Relaxed structures from a DFT study of Te on Se's site in GeSe2 (I-42d)

They can include metastable forms and reference structures, such as a clean host or a free molecule. Learned potentials proposed many of the starting structures, and made any amorphous part.

A periodic cell (Ge16Se31Te, charge +1, net moment 1 μB), relaxed in HSE06:
48
Lattice="-11.5864 0 0 0 -11.5864 0 -5.7932 -5.7932 9.6418" pbc="T T T"
Ge -5.832 -11.569 0.025
Se -4.392 -10.139 1.217
Se -1.397 -7.275 1.153
Se -7.213 -7.237 1.217
Se -4.38 -4.355 1.215
Se -10.17 -4.335 1.188
Se -7.221 -1.485 1.194
Se -1.473 -1.451 1.161
Te -9.931 -10.368 1.312
Ge -5.787 -8.669 2.43
Ge -11.628 -2.904 2.361
Ge -5.793 -2.91 2.428
Ge -11.546 -8.599 2.452
Se -4.34 -13.058 3.611
Se -10.234 -13.034 3.621
Se -12.97 -10.102 3.586
Se -4.312 -7.27 3.623
Se -13.033 -4.335 3.593
Se -7.287 -4.311 3.606
Se -7.219 -10.082 3.676
Se -10.108 -7.183 3.652
Ge -8.704 -14.439 4.801
Ge -14.456 -8.711 4.808
Ge -2.898 -2.912 4.801
Ge -8.696 -8.654 4.853
Se -13.047 -13.092 6.035
Se -7.286 -13.004 6.01
Se -4.282 -10.201 5.974
Se -10.133 -10.12 6.016
Se -13.039 -7.256 6.021
Se -4.337 -4.364 5.993
Se -10.152 -4.295 6.011
Se -7.288 -7.203 6.052
Ge -14.453 -11.623 7.226
Ge -8.707 -11.565 7.228
Ge -14.525 -5.845 7.178
Ge -8.72 -5.732 7.215
Se -15.959 -7.353 8.296
Se -7.206 -15.945 8.417
Se -15.962 -13.025 8.406
Se -10.126 -13.011 8.44
Se -13.045 -10.175 8.44
Se -7.245 -10.146 8.422
Se -10.182 -7.156 8.407
Se -13.2 -15.971 8.526
Ge -5.824 -5.934 9.487
Ge -11.584 -11.59 9.635
Ge -5.792 -11.569 9.61

A periodic cell (Ge16Se31Te), relaxed in HSE06:
48
Lattice="-11.5864 0 0 0 -11.5864 0 -5.7932 -5.7932 9.6418" pbc="T T T"
Te -9.98 -10.142 1.21
Se -4.375 -10.145 1.209
Se -7.223 -7.246 1.198
Se -1.438 -7.205 1.231
Se -10.166 -4.352 1.204
Se -4.384 -4.351 1.208
Se -7.222 -1.454 1.202
Se -1.425 -1.49 1.169
Ge -5.791 -8.679 2.409
Ge -11.588 -2.903 2.409
Ge -5.804 -2.901 2.419
Ge -11.596 -8.624 2.467
Se -10.14 -13.059 3.612
Se -4.347 -13.053 3.602
Se -13.038 -10.101 3.613
Se -4.338 -7.253 3.601
Se -13.036 -4.323 3.621
Se -7.246 -4.328 3.626
Se -7.22 -10.085 3.657
Se -10.153 -7.2 3.692
Ge -8.703 -8.665 4.839
Ge -2.916 -8.698 4.812
Ge -8.698 -2.898 4.823
Ge -2.899 -2.89 4.812
Se -13.066 -13.033 6.024
Se -7.267 -13.042 6.024
Se -4.335 -10.155 6.01
Se -10.113 -10.148 6.02
Se -13.062 -7.26 6.003
Se -7.278 -7.235 6.046
Se -10.128 -4.33 6.037
Se -4.312 -4.347 6.018
Ge -14.491 -11.583 7.228
Ge -8.69 -11.592 7.23
Ge -14.483 -5.818 7.206
Ge -8.705 -5.779 7.238
Se -13.011 -15.976 8.39
Se -7.229 -15.968 8.43
Se -15.938 -13.003 8.435
Se -10.143 -13.007 8.441
Se -13.042 -10.152 8.428
Se -7.245 -10.156 8.424
Se -15.935 -7.279 8.353
Se -10.13 -7.22 8.45
Ge -11.6 -11.581 9.632
Ge -5.805 -11.58 9.64
Ge -5.791 -5.861 9.579
Ge -11.588 -5.801 9.64

A periodic cell (Ge16Se31Te, charge -1, net moment 1 μB), relaxed in HSE06 with forces of up to 0.10 eV/Å left:
48
Lattice="-11.5864 0 0 0 -11.5864 0 -5.7932 -5.7932 9.6418" pbc="T T T"
Ge -11.542 -0.056 0.057
Ge -5.8 -5.812 0.163
Te -9.829 -9.981 1.108
Se -7.407 -7.47 1.142
Se -4.263 -4.16 1.142
Se -1.485 -1.575 1.142
Se -4.418 -10.158 1.229
Se -1.386 -7.192 1.237
Se -10.163 -4.355 1.234
Se -7.196 -1.435 1.231
Ge -5.893 -8.725 2.411
Ge -11.508 -8.607 2.445
Ge -11.618 -2.912 2.413
Ge -5.727 -2.868 2.416
Se -12.992 -10.106 3.529
Se -4.367 -7.275 3.515
Se -10.127 -13.069 3.578
Se -7.201 -4.333 3.562
Se -4.35 -13.028 3.7
Se -13.007 -4.326 3.695
Se -7.177 -10.136 3.803
Se -10.156 -7.212 3.792
Ge -2.893 -8.696 4.712
Ge -8.658 -2.908 4.772
Ge -14.471 -14.47 4.857
Ge -8.684 -8.684 4.9
Se -13.072 -7.243 5.917
Se -7.268 -13.039 5.99
Se -4.282 -10.136 5.959
Se -10.082 -4.314 6.021
Se -13.043 -13.036 6.068
Se -10.116 -10.148 6.072
Se -7.246 -7.238 6.084
Se -4.317 -4.337 6.05
Ge -14.431 -11.516 7.234
Ge -14.5 -5.859 7.192
Ge -8.708 -11.635 7.256
Ge -8.662 -5.752 7.251
Se -12.988 -16.025 8.334
Se -15.924 -12.954 8.369
Se -7.228 -10.182 8.394
Se -15.923 -7.283 8.39
Se -10.107 -7.213 8.415
Se -7.21 -15.976 8.488
Se -10.119 -13.018 8.503
Se -12.995 -10.147 8.472
Ge -17.363 -11.567 9.63
Ge -11.575 -5.821 9.627

A periodic cell (Ge16Se31Te, charge -2), relaxed in HSE06:
48
Lattice="-11.5864 0 0 0 -11.5864 0 -5.7932 -5.7932 9.6418" pbc="T T T"
Ge -11.582 -11.621 0.278
Ge -5.79 -5.782 0.423
Te -9.657 -9.849 1.041
Se -7.601 -7.674 1.083
Se -4.084 -3.98 1.067
Se -1.635 -1.735 1.06
Se -4.448 -10.147 1.223
Se -1.35 -7.218 1.226
Se -10.199 -4.35 1.226
Se -7.16 -1.445 1.227
Ge -6.008 -8.777 2.389
Ge -11.396 -8.578 2.416
Ge -11.718 -2.946 2.389
Ge -5.608 -2.829 2.382
Se -12.947 -10.072 3.442
Se -4.418 -7.306 3.418
Se -10.162 -13.083 3.476
Se -7.153 -4.312 3.451
Se -4.364 -13.001 3.807
Se -13.003 -4.345 3.795
Se -7.176 -10.169 3.899
Se -10.158 -7.193 3.872
Ge -2.902 -8.695 4.634
Ge -8.654 -2.91 4.667
Ge -14.474 -14.467 4.921
Ge -8.686 -8.691 4.952
Se -7.308 -13.044 5.93
Se -4.234 -10.158 5.922
Se -13.122 -7.226 5.864
Se -10.041 -4.323 5.95
Se -13.009 -13.044 6.107
Se -10.139 -10.135 6.123
Se -7.23 -7.237 6.11
Se -4.346 -4.324 6.099
Ge -14.563 -5.904 7.215
Ge -8.76 -11.689 7.269
Ge -14.364 -11.473 7.262
Ge -8.622 -5.705 7.255
Se -12.978 -16.068 8.266
Se -15.916 -12.922 8.323
Se -7.229 -10.215 8.324
Se -10.095 -7.186 8.362
Se -7.199 -15.971 8.537
Se -12.944 -10.145 8.524
Se -15.959 -7.256 8.491
Se -10.143 -12.981 8.6
Ge -5.783 -11.569 9.6
Ge -11.57 -5.825 9.602

A periodic cell (Ge16Se31Te, charge +1, net moment 1 μB), relaxed in HSE06 with forces of up to 0.11 eV/Å left:
48
Lattice="-11.5864 0 0 0 -11.5864 0 -5.7932 -5.7932 9.6418" pbc="T T T"
Ge -5.85 -11.561 0.059
Se -1.364 -7.276 1.132
Se -4.402 -10.127 1.233
Se -7.205 -7.223 1.224
Se -10.159 -4.334 1.184
Se -4.383 -4.344 1.224
Se -7.237 -1.482 1.229
Se -1.461 -1.456 1.176
Te -9.9 -10.394 1.324
Ge -11.513 -8.6 2.431
Ge -11.625 -2.922 2.372
Ge -5.798 -2.909 2.449
Ge -5.779 -8.642 2.452
Se -4.336 -13.059 3.624
Se -10.229 -13.042 3.618
Se -12.954 -10.084 3.576
Se -10.096 -7.173 3.645
Se -4.287 -7.235 3.617
Se -13.04 -4.355 3.593
Se -7.284 -4.318 3.631
Se -7.206 -10.061 3.694
Ge -8.712 -14.444 4.812
Ge -14.429 -8.682 4.797
Ge -14.472 -2.914 4.806
Ge -8.699 -8.642 4.865
Se -13.025 -13.095 6.031
Se -7.29 -13.006 6.015
Se -4.25 -10.187 5.954
Se -10.131 -10.119 6.02
Se -13.015 -7.232 6.026
Se -4.335 -4.353 6.003
Se -10.153 -4.295 6.034
Se -7.3 -7.202 6.086
Ge -14.429 -11.613 7.212
Ge -8.706 -11.563 7.236
Ge -14.533 -5.85 7.18
Ge -8.734 -5.733 7.25
Se -15.975 -7.357 8.281
Se -7.209 -15.947 8.439
Se -15.945 -13.012 8.382
Se -10.121 -13.013 8.45
Se -13.03 -10.159 8.431
Se -7.239 -10.132 8.411
Se -10.206 -7.152 8.439
Se -13.248 -15.972 8.575
Ge -5.817 -5.936 9.499
Ge -11.578 -11.579 9.634
Ge -5.776 -11.558 9.586

A periodic cell (Ge16Se31Te, charge +2), relaxed in HSE06 with forces of up to 0.15 eV/Å left:
48
Lattice="-11.5864 0 0 0 -11.5864 0 -5.7932 -5.7932 9.6418" pbc="T T T"
Ge -5.929 -11.446 0.062
Se -1.251 -7.456 1.14
Se -7.18 -1.551 1.136
Se -1.626 -1.488 1.087
Se -4.428 -10.086 1.225
Se -10.198 -4.3 1.214
Se -4.297 -4.342 1.188
Se -7.186 -7.163 1.252
Te -9.769 -10.94 1.586
Ge -11.78 -2.925 2.278
Ge -5.714 -2.914 2.392
Ge -11.42 -8.775 2.486
Ge -5.75 -8.575 2.47
Se -7.345 -4.224 3.511
Se -4.312 -13.06 3.624
Se -10.462 -12.886 3.579
Se -10.049 -7.244 3.593
Se -4.228 -7.205 3.625
Se -13.008 -4.366 3.65
Se -12.951 -10.127 3.664
Se -7.132 -10.016 3.739
Ge -8.652 -14.284 4.712
Ge -14.406 -8.653 4.836
Ge -2.91 -2.939 4.834
Ge -8.655 -8.623 4.906
Se -7.237 -12.886 5.934
Se -4.209 -10.212 5.948
Se -10.116 -4.154 5.907
Se -4.409 -4.355 5.987
Se -13.021 -13.196 6.104
Se -10.107 -10.073 6.066
Se -13.028 -7.165 6.085
Se -7.305 -7.125 6.104
Ge -14.384 -11.618 7.224
Ge -8.692 -11.554 7.245
Ge -14.64 -5.853 7.203
Ge -8.712 -5.58 7.198
Se -16.055 -7.451 8.194
Se -10.321 -6.939 8.291
Se -15.885 -13.014 8.406
Se -10.095 -13.032 8.428
Se -12.977 -10.171 8.429
Se -7.133 -15.919 8.485
Se -7.217 -10.192 8.478
Se -13.584 -15.943 8.808
Ge -5.859 -6.064 9.481
Ge -17.33 -11.623 9.63
Ge -11.521 -11.584 9.633

A periodic cell (Ge16Se31Te, charge +1, net moment 1 μB), relaxed in DD-RSH-CAM with forces of up to 0.10 eV/Å left:
48
Lattice="-11.5864 0 0 0 -11.5864 0 -5.7932 -5.7932 9.6418" pbc="T T T"
Ge -5.834 -11.566 0.028
Ge -5.795 -5.795 -0.001
Se -4.388 -10.14 1.214
Se -1.4 -7.275 1.155
Se -7.214 -7.239 1.22
Se -4.378 -4.355 1.212
Se -10.164 -4.337 1.186
Se -7.218 -1.487 1.196
Se -1.474 -1.452 1.164
Te -9.935 -10.364 1.307
Ge -5.786 -8.673 2.423
Ge -11.625 -2.907 2.355
Ge -5.792 -2.913 2.425
Ge -11.549 -8.594 2.455
Se -4.341 -13.063 3.608
Se -10.233 -13.045 3.619
Se -12.972 -10.093 3.588
Se -4.312 -7.28 3.62
Se -13.035 -4.323 3.594
Se -7.289 -4.301 3.609
Se -7.217 -10.072 3.681
Se -10.107 -7.184 3.653
Ge -8.704 -14.439 4.81
Ge -14.46 -8.712 4.815
Ge -2.903 -2.911 4.806
Ge -8.697 -8.652 4.86
Se -13.047 -13.093 6.031
Se -7.281 -13.003 6.008
Se -4.284 -10.203 5.976
Se -10.133 -10.12 6.018
Se -13.037 -7.259 6.02
Se -7.284 -7.202 6.049
Se -4.336 -4.368 5.995
Se -10.154 -4.295 6.014
Ge -14.452 -11.626 7.221
Ge -8.707 -11.567 7.223
Ge -14.522 -5.847 7.175
Ge -8.719 -5.733 7.208
Se -15.959 -7.348 8.295
Se -7.206 -15.953 8.416
Se -15.963 -13.015 8.408
Se -10.127 -13 8.442
Se -13.046 -10.181 8.438
Se -7.246 -10.155 8.421
Se -10.182 -7.143 8.409
Se -13.194 -15.976 8.516
Ge -5.828 -5.94 9.486
Ge -5.794 -11.569 9.617

A periodic cell (Ge16Se31Te), relaxed in DD-RSH-CAM:
48
Lattice="-11.5864 0 0 0 -11.5864 0 -5.7932 -5.7932 9.6418" pbc="T T T"
Te -9.98 -10.143 1.212
Se -4.383 -10.144 1.21
Se -7.221 -7.245 1.196
Se -1.437 -7.204 1.225
Se -10.168 -4.351 1.207
Se -4.389 -4.351 1.21
Se -7.223 -1.452 1.199
Se -1.427 -1.491 1.169
Ge -5.792 -8.675 2.409
Ge -11.589 -2.902 2.407
Ge -5.805 -2.898 2.415
Ge -11.597 -8.62 2.463
Se -10.14 -13.068 3.614
Se -4.346 -13.062 3.605
Se -13.035 -10.093 3.613
Se -4.338 -7.258 3.604
Se -13.034 -4.317 3.62
Se -7.244 -4.321 3.623
Se -7.218 -10.08 3.658
Se -10.151 -7.21 3.693
Ge -2.897 -14.478 4.816
Ge -8.699 -8.666 4.842
Ge -2.915 -8.699 4.814
Ge -8.697 -2.9 4.824
Se -13.071 -13.032 6.027
Se -7.274 -13.042 6.028
Se -4.334 -10.155 6.007
Se -10.113 -10.146 6.017
Se -13.066 -7.261 6.005
Se -7.28 -7.233 6.049
Se -10.126 -4.329 6.036
Se -4.314 -4.346 6.016
Ge -14.493 -11.58 7.225
Ge -8.692 -11.588 7.228
Ge -14.484 -5.814 7.202
Ge -8.707 -5.779 7.236
Se -13.009 -15.984 8.39
Se -7.229 -15.977 8.431
Se -15.937 -12.999 8.433
Se -10.14 -13.003 8.439
Se -13.041 -10.161 8.429
Se -7.245 -10.163 8.425
Se -15.932 -7.271 8.353
Se -10.127 -7.219 8.448
Ge -11.597 -11.583 9.634
Ge -5.802 -11.58 9.641
Ge -5.791 -5.863 9.582
Ge -11.586 -5.804 9.64

A periodic cell (Ge16Se31Te, charge -1, net moment 1 μB), relaxed in DD-RSH-CAM:
48
Lattice="-11.5864 0 0 0 -11.5864 0 -5.7932 -5.7932 9.6418" pbc="T T T"
Ge -11.543 -0.053 0.064
Ge -5.804 -5.813 0.16
Te -9.815 -9.972 1.098
Se -7.399 -7.459 1.145
Se -4.268 -4.172 1.139
Se -1.484 -1.587 1.138
Se -4.417 -10.156 1.221
Se -1.382 -7.199 1.236
Se -10.162 -4.353 1.224
Se -7.201 -1.442 1.226
Ge -5.89 -8.725 2.407
Ge -11.495 -8.608 2.44
Ge -11.622 -2.921 2.412
Ge -5.724 -2.865 2.41
Se -12.995 -10.089 3.524
Se -4.361 -7.278 3.505
Se -10.131 -13.072 3.565
Se -7.203 -4.315 3.564
Se -4.357 -13.03 3.708
Se -13.007 -4.324 3.708
Se -7.18 -10.127 3.799
Se -10.154 -7.212 3.794
Ge -2.895 -8.693 4.715
Ge -8.667 -2.902 4.773
Ge -14.476 -14.47 4.861
Ge -8.687 -8.684 4.902
Se -13.069 -7.24 5.912
Se -7.262 -13.042 5.983
Se -4.278 -10.14 5.96
Se -10.078 -4.32 6.02
Se -13.045 -13.032 6.063
Se -10.111 -10.15 6.079
Se -7.256 -7.238 6.088
Se -4.312 -4.34 6.056
Ge -14.437 -11.523 7.237
Ge -14.497 -5.862 7.194
Ge -8.701 -11.64 7.252
Ge -8.665 -5.752 7.261
Se -12.988 -16.027 8.337
Se -15.922 -12.958 8.384
Se -7.239 -10.181 8.402
Se -15.925 -7.276 8.394
Se -10.103 -7.214 8.428
Se -7.206 -15.976 8.485
Se -10.122 -13.006 8.503
Se -12.996 -10.154 8.469
Ge -17.367 -11.567 9.63
Ge -11.578 -5.824 9.629

A periodic cell (Ge16Se31Te, charge -2), relaxed in DD-RSH-CAM:
48
Lattice="-11.5864 0 0 0 -11.5864 0 -5.7932 -5.7932 9.6418" pbc="T T T"
Ge -11.584 -11.622 0.234
Ge -5.785 -5.785 0.442
Te -9.686 -9.874 1.046
Se -7.623 -7.704 1.106
Se -4.097 -3.968 1.062
Se -1.602 -1.705 1.066
Se -4.461 -10.154 1.225
Se -1.342 -7.212 1.224
Se -10.199 -4.354 1.232
Se -7.153 -1.429 1.231
Ge -6.015 -8.79 2.398
Ge -11.408 -8.578 2.425
Ge -11.697 -2.933 2.392
Ge -5.609 -2.821 2.379
Se -4.431 -7.308 3.425
Se -10.149 -13.083 3.495
Se -12.951 -10.072 3.453
Se -7.148 -4.303 3.454
Se -4.362 -12.995 3.801
Se -13.006 -4.333 3.769
Se -7.171 -10.185 3.913
Se -10.156 -7.202 3.872
Ge -2.913 -8.696 4.637
Ge -8.644 -2.91 4.682
Ge -14.47 -14.459 4.907
Ge -8.685 -8.702 4.947
Se -4.227 -10.159 5.937
Se -13.135 -7.227 5.863
Se -10.043 -4.321 5.948
Se -7.305 -13.054 5.956
Se -13.015 -13.047 6.11
Se -10.14 -10.136 6.122
Se -7.235 -7.238 6.094
Se -4.336 -4.321 6.084
Ge -14.558 -5.894 7.206
Ge -8.627 -5.713 7.24
Ge -8.763 -11.683 7.274
Ge -14.358 -11.474 7.271
Se -12.969 -16.067 8.251
Se -15.917 -12.919 8.325
Se -7.225 -10.215 8.323
Se -10.099 -7.185 8.348
Se -7.217 -15.973 8.532
Se -12.937 -10.151 8.528
Se -15.958 -7.255 8.47
Se -10.129 -12.975 8.613
Ge -5.78 -11.563 9.598
Ge -11.568 -5.826 9.59

A periodic cell (Ge16Se31Te, charge +1, net moment 1 μB), relaxed in DD-RSH-CAM:
48
Lattice="-11.5864 0 0 0 -11.5864 0 -5.7932 -5.7932 9.6418" pbc="T T T"
Ge -5.785 -5.785 0.005
Ge -5.848 -11.56 0.062
Se -1.367 -7.276 1.135
Se -4.4 -10.128 1.231
Se -7.208 -7.225 1.227
Se -10.16 -4.334 1.185
Se -4.375 -4.343 1.222
Se -7.236 -1.482 1.223
Se -1.459 -1.46 1.172
Te -9.906 -10.393 1.325
Ge -11.519 -8.599 2.434
Ge -5.775 -8.642 2.446
Ge -11.626 -2.923 2.37
Ge -5.797 -2.911 2.437
Se -10.233 -13.051 3.624
Se -4.338 -13.072 3.621
Se -12.956 -10.078 3.583
Se -10.096 -7.184 3.648
Se -4.287 -7.24 3.616
Se -13.042 -4.346 3.596
Se -7.281 -4.305 3.631
Se -7.201 -10.049 3.696
Ge -8.713 -14.444 4.818
Ge -14.433 -8.683 4.801
Ge -14.472 -2.913 4.812
Ge -8.698 -8.643 4.872
Se -13.022 -13.095 6.03
Se -7.287 -13.006 6.011
Se -4.25 -10.189 5.953
Se -10.133 -10.118 6.021
Se -13.02 -7.234 6.027
Se -4.333 -4.357 6
Se -10.151 -4.294 6.036
Se -7.299 -7.199 6.085
Ge -14.43 -11.616 7.206
Ge -8.703 -11.561 7.226
Ge -14.534 -5.851 7.178
Ge -8.733 -5.732 7.245
Se -15.977 -7.352 8.28
Se -7.211 -15.949 8.436
Se -15.945 -13.002 8.385
Se -13.031 -10.175 8.433
Se -7.24 -10.142 8.414
Se -10.206 -7.143 8.436
Se -10.121 -12.994 8.45
Se -13.237 -15.978 8.563
Ge -5.822 -5.937 9.497
Ge -5.778 -11.56 9.594

A periodic cell (Ge16Se31Te, charge +2), relaxed in DD-RSH-CAM with forces of up to 0.10 eV/Å left:
48
Lattice="-11.5864 0 0 0 -11.5864 0 -5.7932 -5.7932 9.6418" pbc="T T T"
Ge -5.935 -11.447 0.065
Se -1.24 -7.457 1.141
Se -7.182 -1.544 1.143
Se -1.612 -1.485 1.098
Se -4.429 -10.086 1.222
Se -10.197 -4.302 1.207
Se -4.298 -4.346 1.186
Se -7.179 -7.169 1.256
Te -9.778 -10.942 1.583
Ge -11.77 -2.927 2.283
Ge -5.716 -2.914 2.387
Ge -11.414 -8.774 2.489
Ge -5.752 -8.582 2.475
Se -7.347 -4.219 3.507
Se -4.315 -13.056 3.615
Se -10.454 -12.884 3.565
Se -10.046 -7.244 3.596
Se -4.225 -7.211 3.622
Se -12.945 -10.12 3.665
Se -7.142 -10.017 3.739
Se -13.013 -4.354 3.655
Ge -8.658 -14.279 4.702
Ge -14.407 -8.658 4.84
Ge -2.92 -2.933 4.834
Ge -8.654 -8.623 4.91
Se -7.24 -12.885 5.924
Se -10.107 -4.152 5.905
Se -4.207 -10.214 5.956
Se -4.402 -4.36 5.994
Se -13.021 -13.198 6.096
Se -10.105 -10.081 6.06
Se -13.031 -7.168 6.083
Se -7.301 -7.122 6.103
Ge -14.381 -11.623 7.223
Ge -8.69 -11.556 7.242
Ge -14.638 -5.859 7.208
Ge -8.713 -5.583 7.197
Se -16.053 -7.454 8.2
Se -10.32 -6.933 8.301
Se -15.885 -13.011 8.41
Se -10.098 -13.024 8.43
Se -12.978 -10.167 8.421
Se -7.135 -15.924 8.482
Se -7.219 -10.189 8.474
Se -13.602 -15.953 8.826
Ge -5.858 -6.064 9.475
Ge -17.333 -11.619 9.626
Ge -11.529 -11.58 9.632
